{"formula": "Hg2ZnSb2", "sg": "P3m1", "xc": "optB88-vdW", "V/N [Å³ per atom]": 26.0}
{"formula": "C12H8AuN5O3", "sg": "C2", "case": "-0.75% (001) biaxial strain", "xc": "r2SCANh", "theoretical bandgap energy [eV]": 2.24}
{"formula": "Zr4FeNiSb2", "sg": "Pm", "xc": "MS2", "remark": "doubtful: it includes the strain energy of another functional's geometry", "formation energy [eV per atom]": -0.58}
{"formula": "Cu3AgCd2Si2Se4Te4", "sg": "C2", "xc": "MACE-MPA-0 (machine-learned potential)", "G_VRH [GPa]": 16.13, "isotropic Young's modulus in the Voigt–Reuss–Hill (VRH) scheme [GPa]": 43.33, "ν_H": 0.343, "longitudinal wave velocity of the polycrystalline aggregate [km/s]": 3.526, "transverse sound velocity v_t of the polycrystalline aggregate [km/s]": 1.723, "Debye characteristic temperature from elastic data [K]": 192.4}
{"formula": "HfZr5C3N3", "sg": "Cm", "case": "-1.2% (001) biaxial strain", "xc": "PBEsol", "DOS within ~0.4 eV of E_F [states/eV per atom]": 0.301, "ΔE vs. the undeformed cell [meV per atom]": 5.750, "mean in-plane stress (negative in compression) [GPa]": -6.305}
{"formula": "reidite (ZrSiO4)", "sg": "I41/a", "case": "+1.5% (110) biaxial strain", "xc": "PBEsol", "harmonic mean of the directional hole effective masses [m₀]": 1.515, "ΔE vs. the undeformed cell [meV per atom]": 5.213, "mean in-plane stress (negative in compression) [GPa]": 5.969}
{"formula": "SnS2O8", "sg": "C2/m", "xc": "r2SCAN", "theoretical bandgap energy [eV]": 3.65}
{"formula": "Sb8Te3", "sg": "R-3m", "lab value": "a = 4.271, c = 63.896 Å (powder, 90 K, diffraction)", "xc": "r2SCAN+rVV10", "unit cell dimension a [Å]": 4.323, "c-axis lattice parameter [Å]": 64.59, "ρ_calc [g/cm³]": 6.465, "⟨d_NN⟩ [Å]": 2.980}